DFT results

Compound	Symmetry	System	Method	Remark	Result	measured
CuBSi4N4	P-43m	-	HSE06 hybrid DFT	-	calculated E_gap 0.90 eV	-
TiPtAg2	P21/m	-	EAM (force field)	-	V/N 16.6 A^3/atom	-
Mn23C6	Fm-3m	at 1.5 GPa	SevenNet-l3i5 (machine-learned potential)	-	K_0 260 GPa	-
Ga4Al2As3Bi3	P3m1	-	optPBE-vdW	-	calculated E_gap 0.00 eV	-
C6H3Cl2NO2	P21/m	at 2 GPa	HSE06+D3(BJ)	doubtful: the result may have an error that comes from the set-up or the analysis	electron band mass 2.78 m_e	-
Pt2CoNiGe2	P-4m2	-	PBEsol+SOC	-	calculated E_gap 0.00 eV	-
CaPdAu	Imma	-	DFT (PBEsol)	-	crystal density 9.802 g/cc; average nearest-neighbour interatomic distance 2.888 Å; unit-cell edge length a 5.478 Å; unit-cell parameter b 5.505 Å; lattice constant c 7.717 Å; average of the 6 shortest interatomic distances from the Au site 2.738 Å	-
CdHgSSe	P3m1	-	r2SCAN meta-GGA	-	lowest zone-centre optic mode frequency (negative when imaginary) 26.86 cm-1	-
Zn5Sc3	Cmmm	-	HSE06 hybrid DFT	-	θ_D^el 366.9 K	-
Sc2IrNi2Pt	C2/c	+3.38% shear strain between [001] and [010]	r²SCAN+rVV10	-	density of states N(E) averaged over approximately E_F ± 0.4 eV 0.813 states/eV per atom; strain energy 4.284 meV per atom; tangential stress 2.696 GPa	-
Pd2AlSi	P21/c	-	r2SCAN meta-GGA	-	average of the 8 shortest interatomic distances from the Si site 2.546 Å	-
C32H34N2O2S2	P-1	at 3 GPa	r²SCAN+rVV10	doubtful	electron band mass 1.62 m_e	-
Ti4PAsSb2	P2/m	-	r²SCAN-L	doubtful: it includes the strain energy of another functional's geometry	formation energy from the elements -0.75 eV per atom	-
Mn4Al3	I4/mmm	-	PET-OMat-S (machine-learned potential)	-	lowest zone-centre optic mode frequency (negative when imaginary) 133.8 cm-1	-
SrBa2Te3	P-3m1	-	DFT (PBEsol)	-	harmonic mean of the directional hole effective masses 0.353 m_e	-
SrMgSi	Pnma	-	r2SCAN meta-GGA	-	V/N 25.3 A^3/atom	-
HfNbPtS6	P3m1	-	r²SCAN+D3(BJ)	-	density of states N(E) averaged over approximately E_F ± 0.2 eV 0.260 states/eV per atom	-
full-Heusler LuNi2Sn	-	-	rSCAN	-	V/N 16.0 A^3/atom	volume 15.97 Å³/atom (diffraction)
RuCo4Cu4	I4/mmm	-	r²SCAN+rVV10	-	density of states N(E) averaged over approximately E_F ± 0.2 eV 0.731 states/eV per atom; spin polarization P close to the Fermi level -56.18 %; largest on-site spin moment 2.003 μB	-
Al7PSb6	I-4m2	-	DSH	-	calculated minimum direct band gap 1.533 eV	-
Mg2HfZrRh2Ga2	Fmm2	-	r2SCAN meta-GGA	-	V/N 17.3 A^3/atom	-
C20H14N4	P-1	at 1.5 GPa	vdW-DF2	-	calculated minimum direct band gap 1.986 eV	-
TiNbPb2As2	P4mm	-	TM	-	density of states N(E) averaged over approximately E_F ± 0.2 eV 0.436 states/eV per atom	-
CaMg2Ir	Cmcm	-	r2SCAN meta-GGA	-	longest center-to-vertex distance in the Ir coordination polyhedron 3.044 Å	-
Sn4Se3Te	-	nanosheet	HSE06 hybrid DFT	doubtful	electron band mass 0.10 m_e	-
Ga2InPAs2	P3m1	+3% biaxial strain in the (0001) plane	HSE06 hybrid DFT	-	lattice strain perpendicular to the (0001) planes -1.211 %	-
Pd6CoSi7	P4/mmm	-	DFT (PBEsol)	-	crystal density 7.973 g/cc; average nearest-neighbour interatomic distance 2.572 Å; unit-cell edge length a 2.934 Å; lattice constant c 21.62 Å; average of the 8 shortest interatomic distances from the Pd site 2.615 Å	-
MnFePdNi9	P4mm	-	DFT-LDA	doubtful: it includes the strain energy of another functional's geometry	formation energy from the elements -0.01 eV per atom	-
V2WNb2	R-3m	on the lattice of V2WMn2	r2SCAN meta-GGA	-	density of states N(E) averaged over approximately E_F ± 0.2 eV 0.903 states/eV per atom; isotropic shear modulus μ (Hill approximation) 66.37 GPa; modulus of elasticity (Hill average) 189.4 GPa; stiffness matrix element C11 515.0 GPa; stiffness matrix element C12 386.5 GPa; stiffness matrix element C13 393.4 GPa	-
Rb2LiCrI6	P-3m1	-2.25% biaxial strain in the (0001) plane	AM05	-	net magnetization 0.30 μB per atom	-
Ga2Se2Te	I41md	-0.75% biaxial strain in the (001) plane	r2SCAN meta-GGA	-	V/N 28.8 A^3/atom	unstrained Ga2Se2Te (I41md): volume 28.26 Å³/atom (diffraction)
CdSnBr6	P-3	-	LAK	-	calculated E_gap 1.18 eV	-